Computed values

Ag4Au5Cu [P2/m, monoclinic]
functional: optB88-vdW
average DOS within approximately ±0.2 eV of the Fermi level: 0.251 states/eV per atom

Mg2Pd5Ag3Au2 [Cm]
functional: EAM (force field)
average volume per atom: 16.5 A^3/atom

NaGaBi [C2/m], +2.4% shear strain between [100] and [010]
functional: r2SCAN meta-GGA
remark: doubtful: the cell may not be fully relaxed
mean nearest-neighbour distance: 2.822 Å
shortest Bi nearest-neighbour distance: 2.821 Å
longest Bi–X distance (X = first-shell neighbor): 3.277 Å

Ti2Ir3Ni2Al3 [P4mm, tetragonal]
functional: DFT-LDA
remark: doubtful: it includes the strain energy of another functional's geometry
formation enthalpy: -0.78 eV/atom

rutile SnO2 [P4_2/mnm, tetragonal], (100) in-plane biaxial strain of -1.5%
functional: HSE06 hybrid DFT
c-axis length: 3.145 Å
density ρ: 6.998 g cm⁻³
mean nearest-neighbour distance: 2.048 Å
shortest O nearest-neighbour distance: 2.048 Å
longest O–X distance (X = first-shell neighbor): 2.062 Å
strain component in the direction normal to (100): 1.919 %
measured: unstrained SnO2 (P42/mnm): a = 4.74, c = 3.187 Å (powder, room-temperature XRD); unstrained SnO2 (cassiterite, P42/mnm): density 6.95 g/cm³ (single crystal)

Au5Zn4Al [P4/mmm, tetragonal]
functional: r2SCAN meta-GGA
formation enthalpy: -0.24 eV/atom

Ti3Zr3VBi2 [P-62m, hexagonal], keeping the Hf3Zr3VBi2 lattice
functional: r2SCAN meta-GGA
average DOS within approximately ±0.2 eV of the Fermi level: 1.012 states/eV per atom

PdNi2CoIn2 [Cmmm, orthorhombic], keeping the PdNi2AgIn2 lattice
functional: r2SCAN meta-GGA
magnetic moment: 0.51 μ_B/atom

Cu2BiSbS2F4 [Amm2, orthorhombic]
functional: rSCAN
m_h* (harmonic average over directions): 2.679 m₀

Sc4AsO4 [I4/m, tetragonal]
functional: MACE-MPA-0 (machine-learned potential)
incompressibility: 131 GPa

Pb2Se3 [C2/c, monoclinic]
functional: PET-OMat-S (machine-learned potential)
remark: doubtful: it relaxed to a cell whose proportions differ from the given one's by over 8%
average volume per atom: 29.4 A^3/atom

Kr [Fm-3m, cubic]
functional: HSE06+D3
mean nearest-neighbour distance: 4.305 Å
lattice constant a: 6.088 Å
⟨d_NN⟩ (Kr site, 12-fold coordination): 4.305 Å
measured: a = 5.81 Å (fcc)

CuPt2NiAl4 [Cmmm]
functional: r2SCAN meta-GGA
density ρ: 9.629 g cm⁻³
mean nearest-neighbour distance: 2.552 Å
lattice constant a: 6.064 Å
b: 11.74 Å
c-axis length: 3.006 Å
⟨d_NN⟩ (Cu site, 14-fold coordination): 2.749 Å

Nb3TiB2Sn2 [P3m1, trigonal], keeping the Nb3TiC2Sn2 lattice
functional: PET-OMAD-S (machine-learned potential)
incompressibility: 167 GPa

AgCu2O4 [Imma, orthorhombic]
functional: AM05
average DOS within approximately ±0.4 eV of the Fermi level: 0.459 states/eV per atom

Cr2FeN [P63/mmc]
functional: DFT (PBEsol)
average volume per atom: 9.4 A^3/atom

SrSn2Se3 [Immm, orthorhombic], +2.4% uniaxial deformation along [010], cell otherwise fixed
functional: DFT (PBEsol)
strain energy: 5.653 meV atom⁻¹
uniaxial stress σ (positive in tension): 2.739 GPa

stannite Cu2CdGeSe4 [I-42m], +2% biaxial strain in the (001) plane, other dimensions held
functional: r2SCAN meta-GGA
mean nearest-neighbour distance: 2.470 Å
shortest Ge nearest-neighbour distance: 2.432 Å
longest Ge–X distance (X = first-shell neighbor): 2.432 Å

InAg2Sn4 [C2/m, monoclinic], keeping the PdAg2Sn4 lattice
functional: DFT (PBEsol)
average DOS within approximately ±0.2 eV of the Fermi level: 0.395 states/eV per atom

MgMo5Se8 [F-43m, cubic]
functional: r2SCAN meta-GGA
incompressibility: 107 GPa

NbO-type MoN
functional: SevenNet-0 (machine-learned potential)
elastic-constant Debye temperature T_D: 486.7 K

TlCrF6 [R-3]
functional: SevenNet-0 (machine-learned potential)
incompressibility: 15 GPa

Ca5B3O9F [Cm, monoclinic], applied [100]–[010] shear of +4.5%
functional: HSE06 hybrid DFT
computed minimum vertical band gap: 6.031 eV
median optical transition energy: 12.39 eV

CoPt5Cu4 [P4/mmm, tetragonal]
functional: r2SCAN meta-GGA
incompressibility: 214 GPa

TiNb3O8 [P-3m1]
functional: r2SCAN+D3(BJ)
reflectivity at 589 nm: 4.753 %
refractive index at 589 nm: 1.557
extinction coefficient at 589 nm: 0.014
refractive index at 193 nm: 2.072
extinction coefficient at 193 nm: 1.068

PbMgSe2 [Pmc21]
functional: HSE06 hybrid DFT
computed electronic band gap: 2.38 eV

TaMoCo8Al2 [P3m1, trigonal]
functional: DFT-LDA
magnetic moment: 0.16 μ_B/atom

Cr7Sn [I4/mmm, tetragonal]
functional: r2SCAN meta-GGA
remark: doubtful
average DOS within approximately ±0.2 eV of the Fermi level: 0.468 states/eV per atom
spin polarization around the Fermi energy: 8.94 %
Hill shear modulus: 77.28 GPa
Young's modulus (Voigt–Reuss–Hill average): 181.8 GPa
elastic tensor component C11: 204.4 GPa
elastic tensor component C12: 35.95 GPa

InGaP2 [P3m1, trigonal]
functional: r2SCAN meta-GGA
average volume per atom: 22.9 A^3/atom

SrMoSe3 [Pm-3m, cubic]
functional: DFT (PBEsol)
average volume per atom: 24.3 A^3/atom

ZrVW [Imma, orthorhombic], uniaxial [001] strain of +1.2%
functional: r2SCAN meta-GGA
average volume per atom: 17.5 A^3/atom

Ti3Ni3PtSb4 [Cm, monoclinic]
functional: BEEF-vdW
m_h* (harmonic average over directions): 0.779 m₀